First-principles data

Ni₂V₂O₇ (nickel pyrovanadate) [No. 14] | r²SCAN+U, at 300 K with vibrations | r2SCAN+U volume at 300 K including vibrational effects 11.47 A^3/atom [experiment: volume = 11.33 Å³/atom (diffraction)]
NiAsO₃ [No. 162] | r²SCAN+U, at 300 K with vibrations | r2SCAN+U volume at 300 K including vibrational effects 12.69 A^3/atom
La2NiO4 [P42/ncm] | r²SCAN+U, at 300 K with vibrations | r2SCAN+U volume at 300 K including vibrational effects 13.83 A^3/atom [experiment: volume = 13.51 Å³/atom (diffraction)]
ilmenite NaBiO3 [R-3] | r²SCAN+U, at 300 K with vibrations | r2SCAN+U volume at 300 K including vibrational effects 14.59 A^3/atom [experiment: volume = 14.31 Å³/atom (diffraction)]
NiHfF₆ [No. 148] | r²SCAN+U, at 300 K with vibrations | r2SCAN+U volume at 300 K including vibrational effects 14.72 A^3/atom